How well do first-principles methods describe C3H5F5N2O2V2 (P21)?

Volume. Calculations give 10.22 Å³/atom with r²SCAN+rVV10. In the lab it is 10.64 Å³/atom (93 K, diffraction).